We ran PBE on t-zirconium dioxide (at 4 GPa) and found that its static permittivity is 58. In experiments on ZrO2 (tetragonal, P42/nmc) at ambient pressure, the static permittivity is 26 (ceramic, 298 K, at 100 kHz).
We ran PBE+SOC on Ga2PSb (space group P3m1) (remark: doubtful) and found that its density of states within about 0.2 eV of the Fermi level is 0.040 states/eV per atom.
When pre-perovskite PbTiO3 (space group I4/m) is calculated with PBE+U, the volume is 16 Å³/atom. Experiment gives it a volume of 14.65 Å³/atom (293 K, diffraction).
When Al1 B1 N2 (space group P3m1) (at 10 GPa) is calculated with PBE, the lowest optical phonon at the zone centre (negative if imaginary) is 155.0 cm⁻¹ and the mean electronic relative permittivity is 4.774.
When C1 N3 Ti2 Zr2 (space group R-3m) is calculated with r2SCAN, the lattice constant a is 3.146 Å, the lattice constant c is 30.80 Å, the density is 6.267 g/cm³, the mean distance to the nearest neighbour is 2.213 Å, the shortest distance from C to its first shell of neighbours is 2.170 Å and the longest distance from C to its first shell of neighbours is 2.170 Å.
When Mn3 O7 Pb1 (space group P2_1/m) is calculated with r2SCAN, the net moment is 0.8 μB/atom.
We ran PBEsol on O6 Pb1 Sr1 Ti2 (space group Fm-3m) (+1% biaxial strain in the (001) plane) and found that its calculated band gap is 1.9 eV. When Pb0.5Sr0.5TiO3 (alloy) is measured, the optical gap is 3.55 eV (film).
We ran r2SCAN on Hf2 K1 O6 Sc1 (space group Amm2) and found that its lattice constant a is 8.162 Å, its lattice constant b is 5.675 Å, its lattice constant c is 5.948 Å, its density is 6.473 g/cm³ and its mean distance to the nearest neighbour is 2.085 Å.
When thallium pyrovanadate (space group P-3m1) (+2% uniaxial strain along [1-100]) is calculated with HSEsol, the calculated smallest direct gap is 3.447 eV.
When Fe3Al2B (space group P4332) is calculated with PBE, the largest spin moment on one atom is 1.730 μB.
We ran AM05 on Co1 Fe2 Pt1 (space group P4/mmm) (on the lattice of RuFe2Pt) and found that its density of states within about 0.4 eV of the Fermi level is 1.164 states/eV per atom and its largest spin moment on one atom is 2.823 μB.
When SRO (space group Imma) (-3% biaxial strain in the (001) plane) is calculated with PBEsol, the lattice constant a is 5.322 Å, the lattice constant b is 7.544 Å, the lattice constant c is 5.736 Å, the density is 6.827 g/cm³, the mean distance to the nearest neighbour is 2.053 Å and the shortest distance from Sr to its first shell of neighbours is 2.442 Å. Experimentally, unstrained SrRuO3 (orthorhombic, Pnma) has a density of 6.484 g/cm³.